Computed values

With r2SCAN meta-GGA, we obtain for Fe9Co4Si3 in No. 225 a largest atomic moment of 3.08 μB, a magnetisation of 1.81 T, a size of the spin polarisation at Fermi level of 44 % and a lead of parallel spins over the best other order of 43 meV per magnetic atom.

With r2SCAN meta-GGA, we obtain for D0a TaNi3 a bulk modulus of 244 GPa.

With r2SCAN+rVV10, we obtain for RbBi2IF6 in No. 65 a formation energy of -2.47 eV per atom.

With r2SCAN, harmonic, we obtain for LiLuO2 in No. 141 (element: Li) a lowest optical phonon at Γ (negative if imaginary) by r2SCAN of 121 cm⁻¹, a highest phonon at Γ without the LO shift by r2SCAN of 525 cm⁻¹, a lowest phonon among the waves that double the cell (negative if imaginary) by r2SCAN of 65 cm⁻¹, a most imaginary phonon (negative, or 0 if there is none) by r2SCAN of 0 cm⁻¹, a top of the phonon spectrum by r2SCAN of 695 cm⁻¹ and a mean phonon frequency by r2SCAN of 299 cm⁻¹.

With r2SCAN meta-GGA, we obtain for Cs2NaCu3F12 in No. 5 a density of 4.29 g/cm³, an energy above competing phases of -33 meV/atom and a cohesive energy of 3.58 eV/atom.

Calculations on CsCo2Se2 in No. 139 with r2SCAN meta-GGA yield a density of 5.81 g/cm³, an energy above competing phases of 68 meV/atom and a cohesive energy of 3.65 eV/atom.

With r2SCAN meta-GGA, we obtain for strontium sulfate in No. 216 a net magnetic moment of 0.00 μB per atom.

Calculations on Hf5TaFeIn in No. 99 with r2SCAN meta-GGA yield a largest atomic moment of 1.54 μB, a magnetisation of 0.04 T, a size of the spin polarisation at Fermi level of 7 % and a lead of parallel spins over the best other order of 0.0 meV per magnetic atom.

Calculations on Th2MnSi5 in No. 38 with r2SCAN meta-GGA yield a net magnetic moment of 0.00 μB per atom.

With r2SCAN meta-GGA, we obtain for BaCo4S4 in No. 87 a formation energy of -0.72 eV per atom.

Calculations on Li7Si2NO10 in Cm with HSE06 hybrid DFT yield a calculated band gap of 7.19 eV.

With DFT (PBE), we obtain for Tm3Cu4Ge4 in No. 71 a volume of 17.3 Å³ per atom. Experiment gives it a volume of 17.05 Å³/atom (diffraction).